Formula  Space group  Theory  Cell volume per atom [Å³/atom]  experiment
Ge7Nb3N12  P6_3/mcm  r2SCAN  12  -
PtSc24Te12S23  Pmm2  HSEsol  24  -
ScTaW2C4  R-3m  r2SCAN  11  -
CaCo2O4  P2/m  r2SCAN+rVV10  10  -
Y9Al  Cmmm  r2SCAN  31  -
LaCoGe3  I4mm  r2SCAN  19  volume = 18.67 Å³/atom (diffraction)
CuNb8Si2S16F6  R3m  vdW-DF3-opt2  19  -
MgMn5O6  P2_1  r2SCANh  13  -
Zr3TiIn4Si6Te2  Pm  r2SCAN+rVV10  21  -
La10Zn6O21  Pm  r2SCAN+U  15  -
Cs2ThSb2  Ibam  r2SCAN+rVV10  53  -
cuspidine-type La4Ga2O9  -  r2SCAN  16  volume = 16.34 Å³/atom (diffraction)
NiB  Cmcm  r2SCAN  8  volume = 8.02 Å³/atom (diffraction)
Ca9In2O12  Cmcm  r2SCAN  13  -
MoPd  P4/nmm  PBEsol  15  -
CdZn3Sb2N6  P2_1  r2SCAN+rVV10  13  -